monoclinic Ni11Zn (C2/m, #12)
functional: r2SCAN
net magnetization: 0.60 μB per atom

Mg2PN3 (Cmc21)
functional: evGW0
theoretical E_gap: 5.78 eV
experiment: band gap = 5.0 eV (powder, diffuse reflectance)

cubic Cs2I6Th (Fm-3m, #225)
functional: PBE
net magnetization: 0.00 μB per atom

hexagonal CdLi2Si (P63/mmc, #194)
functional: r2SCAN
bulk modulus B: 45 GPa

cubic Li3S4Sb (P-43m, #215)
functional: r2SCAN
modulus of rigidity (G): 6 GPa
modulus of elasticity: 15 GPa

rhombohedral As4CaRh6 (R-3m, #166)
functional: r2SCAN
formation energy from the elements: -0.49 eV atom⁻¹

tetragonal LuO6Sr2Ta (I4/m, #87)
functional: HSE06
theoretical E_gap: 5.47 eV

monoclinic Ba2GdSe6Ta (P21/c, #14)
functional: PBE
maximum on-site magnetic moment: 6.88 μB
μ_0M: 0.28 T
energetic preference for ferromagnetism over the lowest-lying alternative ordering: 0.0 meV per magnetic atom

FeCoPt2 (P4/mmm)
functional: r2SCAN
volume per atom: 13.6 Å3/atom

URuP (Pnma)
functional: r2SCAN
remark: the crystal is unstable
negative of the reaction energy with ice: 3.59 eV per molecule

tetragonal CoIr5Os2 (P4/nmm, #129)
functional: r2SCAN
formation energy from the elements: 0.03 eV atom⁻¹

cubic CdTi (Pm-3m, #221), spin-unpolarized
functional: r2SCAN
formation energy from the elements: 0.07 eV atom⁻¹

rhombohedral CdCrF6 (R-3, #148), bands: r2scan
functional: constrained RPA (on r²SCAN's bands without spin)
Hubbard parameter U of the frontier d bands in the constrained random-phase approximation: 5.7 eV
cRPA Hund's coupling J for the frontier d bands: 0.49 eV
correlation strength U/W of the frontier d bands from constrained RPA: 22.83
ratio of the intersite electron-transfer energy cost to the hopping-induced orbital broadening: 20.38

orthorhombic AlGe2La2 (Immm, #71)
functional: PBEsol
net magnetization: 0.00 μB per atom

rhombohedral B2NU2 (R-3m, #166)
functional: r2SCAN
volumetric mass density: 13.79 g/cc
energy relative to competing phases: 68 meV/atom
energy of cohesion: 6.52 eV atom⁻¹
DOS(E_F): 0.74 per eV per atom

trigonal FGdO5U2 (P-3m1, #164)
functional: r2SCAN
volume per atom: 13.7 Å3/atom

ScPdB (F-43m)
functional: r2SCAN
volumetric mass density: 6.11 g/cc
energy relative to competing phases: 618 meV/atom
energy of cohesion: 5.05 eV atom⁻¹
DOS(E_F): 1.27 per eV per atom

hexagonal BaBrI (P-62m, #189)
functional: HSE06
theoretical minimum vertical gap between the valence and conduction bands: 4.35 eV
experiment: BaBrI (Pnma): band gap = 5.58 eV (measured exciton peak)

monoclinic F5LiV (C2/c, #15)
functional: r²SCAN+U
remark: the magnetic order is undecided
net magnetization: 0.14 μB per atom

VS2Br2 (P-1)
functional: r²SCAN+rVV10
volumetric mass density: 3.92 g/cc
energy relative to competing phases: 21 meV/atom
energy of cohesion: 3.63 eV atom⁻¹

monoclinic F4OReSr (C2/c, #15)
functional: r2SCAN
maximum on-site magnetic moment: 1.26 μB
μ_0M: 0.00 T
energetic preference for ferromagnetism over the lowest-lying alternative ordering: -263 meV per magnetic atom

cubic CeGa2 (Fd-3m, #227)
functional: PBE
volume per atom: 20.6 Å3/atom

CuSc2Se4 (Fd-3m)
functional: r²SCAN+rVV10
volumetric mass density: 4.90 g/cc
energy relative to competing phases: 48 meV/atom
energy of cohesion: 4.75 eV atom⁻¹
DOS(E_F): 0.37 per eV per atom

hexagonal Sb3Ti3V2 (P63/mcm, #193)
functional: PBEsol
formation energy from the elements: -0.35 eV atom⁻¹

CoReF6 (R-3)
functional: r²SCAN+U
formation energy from the elements: -2.35 eV atom⁻¹

Mn2Ni2Al (I4/mmm)
functional: r2SCAN
maximum on-site magnetic moment: 3.59 μB
μ_0M: 0.00 T
spin polarization ratio at the Fermi energy (absolute value): 0.0 %
energetic preference for ferromagnetism over the lowest-lying alternative ordering: -130.5 meV per magnetic atom

monoclinic Al2La3Sm (P21/m, #11)
functional: r2SCAN
remark: 4f levels left out
theoretical E_gap: 0.00 eV

Ta2Cr3Fe (P63/mmc)
functional: r2SCAN
maximum on-site magnetic moment: 2.34 μB
μ_0M: 0.00 T
spin polarization ratio at the Fermi energy (absolute value): 0.0 %
energetic preference for ferromagnetism over the lowest-lying alternative ordering: -27 meV per magnetic atom

K2Cu3CdSe4 (P42/mcm)
functional: r2SCAN
volume per atom: 23.0 Å3/atom

orthorhombic Bi3Hg2K3 (Cmcm, #63)
functional: LDA
volumetric mass density: 7.40 g/cc
DOS(E_F): 0.043 per eV per atom

YMgB6 (Cmmm)
functional: r2SCAN
volumetric mass density: 3.56 g/cc
energy relative to competing phases: 149 meV/atom
energy of cohesion: 5.70 eV atom⁻¹
DOS(E_F): 0.14 per eV per atom

cubic BaPbO3 (Pm-3m)
functional: PBE
theoretical E_gap: 0.00 eV